First-principles data

rhombohedral Zr5Al2C3 [R-3m] (+3% uniaxial deformation along [11-20], cell otherwise fixed) was studied in DFT (r2SCAN), where its mean distance to the closest neighbouring atom equals 2.446 Å, its smallest first-neighbour distance of zirconium equals 2.255 Å and its longest Zr bond length in the first coordination shell equals 2.423 Å.
hcp copper (under biaxial strain of -1% in the (0001) plane) was studied in DFT-PBEsol, where its N(E) within ~0.2 eV of E_F equals 0.322 states/eV per atom, its mean magnitude of the group velocity on the Fermi surface equals 10.12 10⁵ m/s, its E_strained − E_unstrained equals 2.659 meV atom⁻¹ and its average in-plane normal stress (+ tensile, − compressive) equals -3.634 GPa.
tetragonal niobium arsenide [I4_1md] (under biaxial strain of -1% in the (001) plane) was studied in DFT-PBEsol (remark: without LO-TO splitting), where its top zone-centre optical mode equals 277 1/cm. When unstrained NbAs (non-centrosymmetric body-centred tetragonal (NbAs type), I41md) is measured, the highest zone-centre phonon is 268.2 cm⁻¹ (single crystal, 300 K, polarized micro-Raman).
rhombohedral Sn2SSe [R-3m] (lattice fixed to that of Pb2SSe) was studied in PET-OMat-S (machine-learned potential), where its Hill-averaged shear modulus G_H equals 21.23 GPa, its E_Hill equals 52.94 GPa, its c11 equals 61.36 GPa, its c12 equals 18.53 GPa, its c13 equals 24.83 GPa and its c33 equals 54.50 GPa.
Within HSE06@PBE, hexagonal cesium sulfide [P6_3/mmc] is found to have a calculated band gap E_g of 3.08 eV.
monoclinic W2S3Se [Cm] (under biaxial strain of +2% in the (100) plane) was studied in DFT (LDA), where its calculated band gap E_g equals 0.72 eV.
tetragonal BaCaTi2O6 [P4/mmm] (under uniaxial strain of +0.5% in the [110] direction) was studied in DFT (r2SCAN), where its ⟨ε_⊥⟩ equals -0.116 %.
Within DFT (r2SCAN), orthorhombic Mg2Cd3Hg3Se8 [P222] is found to have a directional harmonic mean hole mass ⟨1/m_h*⟩⁻¹ of 0.221 mₑ.
Within DFT (r2SCAN), NaHSeO4 [P21/c] (-1.2% uniaxial strain along [001]) is found to have an average volume per atom of 12.7 Å3/atom. In the lab, unstrained NaHSeO4 (P21/c) shows a volume of 13.01 Å³/atom (diffraction).
Within PET-OMat-S (machine-learned potential), rhombohedral Zn2SSe [R3m] is found to have an average volume per atom of 21.9 Å3/atom.
cobalt aluminate spinel was studied in DFT (r2SCAN), where its calculated band gap E_g equals 2.16 eV. Experimentally, CoAl2O4 (Fd-3m) has a band gap of 3.9 eV (powder, nanostructure, diffuse reflectance).
A freestanding sheet of hafnium diselenide was studied in DFT-PBEsol, where its m_e* equals 0.30 mₑ.